Computed values

zinc-blende AlAs (space group F-43m), +1.5% shear strain between [001] and [110] by LDA => calculated band gap 1.3 eV [experiment: unstrained AlAs (F-43m): band gap = 2.17 eV (300 K)]
tetragonal lanthanum scandium aluminum selenide (La2ScAlSe6) (space group P4/mmm) by r2SCAN => calculated band gap 0.8 eV
monoclinic gallium aluminum nitride (GaAl3N4) (space group Pm), +1.5% (001) biaxial strain by HSE06@PBE => calculated band gap 4.7 eV [experiment: Al0.75Ga0.25N (alloy, wurtzite, P63mc): band gap = 5.25 eV (film, 300 K, deep-UV photoluminescence)]
SiSn (space group P63mc) by HSE06 => calculated band gap 0.7 eV
PbGeO2 (space group P4mm) by PBE0@PBE => calculated band gap 2.3 eV
CdI2-type SnSe2, +1.5% axial strain in the [1-100] direction by GW (G0W0 from PBE) => calculated band gap 0.6 eV [experiment: unstrained SnSe2 (P-3m1): band gap = 1.03 eV]
MoWS2Te2, sheet by PBEsol => calculated band gap 1.2 eV
rhombohedral AlCuAsBr (space group R3m) by r2SCAN+D3(BJ) => calculated band gap 0.0 eV
tetragonal rubidium cesium scandium fluoride (Rb2CsScF6) (space group I4/m) by HSE06 => calculated band gap 8.0 eV
gallium arsenide (GaAs) by GW (G0W0 from LDA) => calculated band gap 1.0 eV [experiment: band gap = 1.43 eV (bulk)]
tetragonal barium lead tin oxide (BaPbSn2O6) (space group P4/mmm) by HSE06@PBE => calculated band gap 2.9 eV
alpha-AlPO4, +1.5% axial strain in the [11-20] direction by PBE0@PBE => calculated band gap 8.3 eV [experiment: unstrained AlPO4 (phase not stated): optical gap = 8.1 eV]
tetragonal tin oxide (SnO2) (space group P42/nmc) by PBE => calculated band gap 0.9 eV [experiment: SnO2 (P42/mnm): band gap = 3.59 eV]
GaAlO3 (space group R3c), -1.2% biaxial strain in the (0001) plane by PBE0@PBE => calculated band gap 6.6 eV [experiment: GaAlO3 (alloy, R-3c): band gap = 6.45 eV (film, XPS energy-loss onset)]
K2SnGeCl6 (space group Pm) by PBE0@PBE => calculated band gap 4.7 eV
tin sulfide (SnS2), 2D sheet by HSE06@PBE => calculated band gap 2.4 eV
W2MoS9 (space group P-3m1) by SCAN => calculated band gap 0.0 eV
LiNbO3-type TaLiO3 by HSE06 => calculated band gap 5.4 eV [experiment: band gap = 4.7 eV]
zinc oxide (ZnO), -0.5% axial strain in the [0001] direction by GW (G0W0 from LDA) => calculated band gap 2.2 eV [experiment: unstrained ZnO (P63mc): band gap = 3.2 eV (bulk)]
monoclinic magnesium cadmium mercury telluride (MgCd2HgTe4) (space group Pm), -2.25% strain along [010], no Poisson relaxation by HSE06@PBE => calculated band gap 1.4 eV
rhombohedral Al2NAs (space group R3m) by PBE => calculated band gap 0.0 eV
HfSnO4 (space group Cmmm) by PBE => calculated band gap 2.2 eV
Zn2SnGeO6 (space group R3), +3% biaxial strain in the (0001) plane, other dimensions held by r2SCAN => calculated band gap 1.7 eV
anatase (TiO2) by HSE06 => calculated band gap 3.7 eV [experiment: band gap = 3.2 eV (anatase)]
Cs4InNbBr12 (space group R-3m), +0.8% uniaxial strain along [11-20] by PBE => calculated band gap 0.6 eV
rhombohedral In3BAs4 (space group R3m) by PBE+D3 => calculated band gap 0.0 eV
gamma-TeO2, -1% (100) biaxial strain by PBE => calculated band gap 2.9 eV [experiment: unstrained TeO2 (amorphous): optical gap = 3.44 eV]
CuBiF4 (space group R-3m) by HSE03 => calculated band gap 2.4 eV
tetragonal H2S (space group P42nm) by PBE0@PBE => calculated band gap 6.5 eV
orthorhombic CdSO4 (space group Cmcm), lattice parameters set to CaSO4 values by LDA => calculated band gap 3.1 eV
hexagonal Ni6ScAsP3 (space group P-6), lattice parameters set to ScRh6AsP3 values by SCAN => calculated band gap 0.0 eV
SnGeSi2O8 (space group Pm), +1.5% biaxial strain in the (001) plane, other dimensions held by LDA => calculated band gap 1.7 eV